Simulation summary

With hybrid DFT (HSE06), we obtain for Sr2Ag3In (Cm) (remark: doubtful: it includes the strain energy of another functional's geometry) a formation energy of -0.31 eV/atom.
With MS-PBEl, we obtain for SnTaS3Se (P3m1) (remark: doubtful: it includes the strain energy of another functional's geometry) a formation energy of -0.54 eV/atom.
Calculations on WAgNi₄ (F4̄3m) with optB88-vdW yield a formation energy of 0.13 eV/atom.
Calculations on LaSc2In3N6 (P3m1) with DFT-LDA (remark: doubtful: it includes the strain energy of another functional's geometry) yield a formation energy of -0.94 eV/atom.
With DFT-LDA, we obtain for Bi₂S₂BrI (Pmm2) (remark: doubtful: it relaxed to a cell whose proportions differ from the given one's by over 8%) a formation energy of -0.65 eV/atom.
With WC, we obtain for L12 Pt₃Ga (Pm3̄m) a formation energy of -0.44 eV/atom. In experiments on it, the formation enthalpy is -165 kJ/mol (powder, direct synthesis calorimetry at 1373 K).
Calculations on SnZrI₆ (R3̄) with DFT (PBEsol) yield a formation energy of -0.97 eV/atom.
With DFT (PBEsol), we obtain for Ca₂HfZrSb₄ (P2/m) a formation energy of -0.80 eV/atom.